Calculated properties

rock-salt zirconium mononitride (Fm-3m, #225) / GGA-PBE (remark: without LO-TO splitting) / highest Γ-point phonon frequency: 480 cm⁻¹
ZrPCl (P3m1, #156), under biaxial strain of +2.4% in the (0001) plane, other dimensions fixed / PET-OMAD-S+D3(BJ) (machine-learned potential) (remark: without LO-TO splitting) / highest Γ-point phonon frequency: 339 cm⁻¹
Cr2MoTiC2 (P4mm, #99) / SevenNet-0 (machine-learned potential) (remark: without LO-TO splitting) / highest Γ-point phonon frequency: 760 cm⁻¹
Al3PAsSb (P3m1, #156) / PET-MAD-S 1.6 (machine-learned potential) (remark: without LO-TO splitting) / highest Γ-point phonon frequency: 415 cm⁻¹
berndtite (tin(IV) sulfide) (P-3m1, #164), +1% (0001) biaxial strain / PET-OMAD-S+D3(BJ) (machine-learned potential) (remark: without LO-TO splitting) / highest Γ-point phonon frequency: 327 cm⁻¹ [measured: unstrained SnS2 (P-3m1): highest zone-centre phonon = 339 cm⁻¹ (single crystal, room-temperature far-infrared reflectivity)]
ZnCdSSe (P3m1, #156) / Stillinger-Weber (force field) (remark: without LO-TO splitting) / highest Γ-point phonon frequency: 425 cm⁻¹
GeSi2O6 (C2), +2% uniaxial strain along [001] / GGA-PBE (remark: without LO-TO splitting) / highest Γ-point phonon frequency: 1087 cm⁻¹
SnMgS2 (P4mm) / rev-vdW-DF2 (remark: without LO-TO splitting) / highest Γ-point phonon frequency: 366 cm⁻¹
SnCuO2 (P4mm, #99) / rVV10 (remark: without LO-TO splitting) / highest Γ-point phonon frequency: 509 cm⁻¹
SnZr2Hf2S10 (R-3m, #166) / MACE-MPA-0 (machine-learned potential) (remark: without LO-TO splitting) / highest Γ-point phonon frequency: 305 cm⁻¹
chalcopyrite copper gallium selenide (I-42d, #122), +1.5% (001) biaxial strain / GGA-PBE (remark: without LO-TO splitting) / highest Γ-point phonon frequency: 224 cm⁻¹ [measured: unstrained CuGaSe2 (chalcopyrite, I-42d): highest zone-centre phonon = 273 cm⁻¹ (single crystal, E mode, Raman)]
Sn2GeSi (P-4m2, #115) / DFT-LDA (remark: doubtful: the k-mesh, or the interpolation on it, may be too coarse; without LO-TO splitting) / highest Γ-point phonon frequency: 329 cm⁻¹